DFT results

Calculations on tetragonal Cr5B3 in I4/mcm (-1.5% biaxial strain in the (001) plane) with DFT-HSE06 yield a calculated Eg of 0.00 eV. In the lab, unstrained Cr5B3 (I4/mcm) shows a band gap of 0 eV (metallic, no gap).
With DFT (LDA), we obtain for rhombohedral CaAl2As2 in R-3m (+3.6% shear strain between [1-100] and [11-20]) an elastic strain energy of 4.632 meV atom⁻¹ and a stress in shear of 1.835 GPa.
Calculations on tetragonal Co2PtPd in P4/mmm (+1% uniaxial strain along [001]) with DFT-PBEsol yield an average DOS within approximately ±0.2 eV of the Fermi level of 1.147 states/eV per atom, a near-EF spin polarization of -69.51 %, a largest single-site spin moment (m_max) of 1.890 μB, a mL (most magnetic element) of 0.101 μB and a tension-positive uniaxial stress of 2.153 GPa.
Calculations on BaMgGa4 in P6/mmm with DFT-r2SCAN yield a calculated Eg of 0.00 eV.
Calculations on monoclinic Ga2Si2S7 in C2/m with DFT-r2SCAN yield a bulk elastic modulus of 55 GPa.
With DFT-PBEsol, we obtain for baddeleyite-type titanium dioxide (+1% uniaxial strain along [010]) a hole effective mass mh* harmonically averaged over directions of 1.065 m0, an elastic strain energy of 0.844 meV atom⁻¹ and a tension-positive uniaxial stress of 3.053 GPa. Experiment gives unstrained TiO2 (anatase, I41/amd) a hole mass of 0.8 m_e (298 K).
With PET-OMat-S (machine-learned potential), we obtain for tetragonal Pt4HgCu5 in P4/mmm a minimum optical phonon frequency ω_min at the Γ point (imaginary modes negative) of 34.31 1/cm.
With r2SCAN+rVV10, we obtain for triclinic C6H4S4 in P-1 (at 1 GPa) a mean atomic volume of 13.1 Å³/atom. Measurements on C6H4S4 (P-1) at ambient pressure find a volume of 14.46 Å³/atom (100 K, diffraction).
Calculations on monoclinic Pb2HgSnSe2S2 in Pm with PET-MAD-S 1.6 (machine-learned potential) yield an E_f of -0.48 eV per atom.
Calculations on monoclinic As2SO2 in C2 (+1.5% biaxial strain in the (001) plane) with HSE06+D3 yield a mean atomic volume of 20.8 Å³/atom.
Calculations on orthorhombic Ti2WSn in Cmcm with MACE-MPA-0 (machine-learned potential) yield a mean atomic volume of 16.9 Å³/atom.
Calculations on NbIr2Fe in Cmcm with MACE-MPA-0 (machine-learned potential) yield a VRH shear modulus G of 112.8 GPa, a Hill-averaged Young's modulus of 296.0 GPa, a Poisson's ratio (Voigt–Reuss–Hill average) of 0.312, a longitudinal sound speed in the polycrystalline material of 5.184 km s⁻¹, a transverse sound velocity vt of the polycrystalline aggregate of 2.710 km s⁻¹ and a Debye temperature (elastic) of 370.9 K.